Task: estimate the r²SCAN result for HfS$_2$Se$_6$SiSn$_2$ [Cm, #8] (remark: doubtful: it includes the strain energy of another functional's geometry).
Answer: formation energy from the elements -0.7 eV per atom

Task: estimate the WC result for AuLiSi$_2$Sr [I$\bar{4}$m2, #119].
Answer: calculated E$_g$ 0.0 eV

Task: estimate the revTPSS result for MgSe [R3m] (+2% uniaxial strain along [1-100]).
Answer: calculated E$_g$ 2.8 eV
In the lab, unstrained MgSe (zinc blende, F-43m) shows a band gap of 4.05 eV (300 K).

Q: What does optPBE-vdW give for Ge$_3$S$_3$Se$_2$Te [P3m1, #156] (at the lattice parameters of Hf$_3$S$_3$Se$_2$Te)?
A: The electronic density of states near the Fermi level (within about 0.2 eV) is 0.409 states/eV per atom.

Q: What does PET-MAD-S 1.6 (machine-learned potential) give for AgIn5S8 [P-42m]?
A: The polycrystalline shear modulus in the Voigt-Reuss-Hill approximation is 14.16 GPa, the Young's modulus (Voigt–Reuss–Hill average) is 37.00 GPa, the C$_{11}$ is 46.16 GPa, the C$_{12}$ is 34.73 GPa, the C$_{13}$ is 23.17 GPa and the C$_{33}$ is 37.95 GPa.

Task: estimate the r²SCAN+rVV10 result for LaCo2GeP [I4mm].
Answer: net spin moment 0.3 μ_B/atom

Q: What does LDA give for AgZn2AlO4 [I-42m]?
A: The effective mass of electrons is 0.22 m0.

Q: What does r²SCAN give for SrRhCl6 [R-3m] (remark: doubtful: it relaxed to a cell whose proportions differ from the given one's by over 8%; without LO-TO splitting)?
A: The highest optical phonon frequency at Γ is 353 1/cm.

Q: What does GGA-PBEsol give for Co$_4$GeMn$_3$ [I4/mmm, #139] ((100) plane strained biaxially by +1.6%)?
A: The electronic density of states near the Fermi level (within about 0.2 eV) is 0.594 states/eV per atom, the spin polarization near the Fermi level is 97.89 %, the highest spin magnetic moment among all atomic sites is 2.923 Bohr magnetons, the strain energy is 7.414 meV per atom and the mean in-plane normal stress in the tension-positive convention is 6.370 GPa.

Task: estimate the GGA-PBEsol result for cubic TeZn (+0.8% strain applied along the [111] axis).
Answer: lowest Γ-point phonon frequency excluding acoustic modes (imaginary reported as negative) 179.4 1/cm

Q: What does HSE06+D3(BJ) give for ordered HgGaSe$_{1.5}$Te$_{0.5}$ [R3m, #160]?
A: The calculated E$_g$ is 0.4 eV.

Task: estimate the r²SCAN+D3(BJ) result for S$_5$SeSn$_3$ [P31m, #157] ((0001) plane strained biaxially by +1.5%).
Answer: volume per atom 24 Å3/atom

Task: estimate the optB86b-vdW result for Sb$_2$TiV$_5$ [P$\bar{4}$m2, #115].
Answer: electronic density of states near the Fermi level (within about 0.2 eV) 1.165 states/eV per atom

Q: What does MACE-MPA-0+D3(BJ) (machine-learned potential) give for Br$_3$CsPb [R$\bar{3}$c, #167] ((0001) plane strained biaxially by +1.5%)?
A: The strain energy is 1.879 meV per atom and the mean in-plane normal stress in the tension-positive convention is 0.496 GPa.

Q: What does SCAN+rVV10 give for O$_2$Te [Aea2, #41]?
A: The calculated E$_g$ is 0.0 eV.
When O2Te (α, P41212) is measured, the optical gap is 3.75 eV.

Q: What does GGA-PBEsol give for BeCd$_2$HgS$_4$ [Pmm2, #25]?
A: The calculated E$_g$^dir is 0.894 eV.

Q: What does PBEsol+DMFT give for CaTiN$_2$ [I$\bar{4}$2d, #122] (on the lattice of CaSnN2)?
A: The maximum dynamically screened moment of a d shell in the paramagnetic state is 0.026 Bohr magnetons and the largest instantaneous d-shell magnetic moment is 1.373 Bohr magnetons.

Q: What does vdW-DF2 give for GeSc$_2$SeTe$_3$ [R3m, #160] (remark: without LO-TO splitting)?
A: The highest optical phonon frequency at Γ is 233 1/cm.

Task: estimate the PET-OMat-S (machine-learned potential) result for ordered Mg$_{0.4}$Zn$_{0.6}$S$_{0.6}$Te$_{0.4}$ [R3m, #160] (uniaxial [1$\bar{1}$00] strain of +2%, laterally clamped).
Answer: lowest Γ-point phonon frequency excluding acoustic modes (imaginary reported as negative) 25.98 1/cm

Q: What does vdW-DF2 give for NaSr2LiCl6 [R3]?
A: The formation energy from the elements is -2.5 eV per atom.

Q: What does MACE-MPA-0 (machine-learned potential) give for SrBiSbSnO6 [R3]?
A: The formation energy from the elements is -1.8 eV per atom.

Task: estimate the HISS result for NiV$_5$ [P2/m, #10].
Answer: lowest Γ-point phonon frequency excluding acoustic modes (imaginary reported as negative) 158.7 1/cm

Task: estimate the LAK result for ordered Mg$_2$PdGa$_{0.5}$Al$_{0.5}$ [P$\bar{6}$m2, #187].
Answer: electronic density of states near the Fermi level (within about 0.2 eV) 0.287 states/eV per atom

Q: What does HSE06+D3(BJ) give for trigonal Se (+3% strain applied along the [0001] axis)?
A: The volume per atom is 25 Å3/atom.
When unstrained Se (P3121) is measured, the volume is 26.10 Å³/atom (diffraction).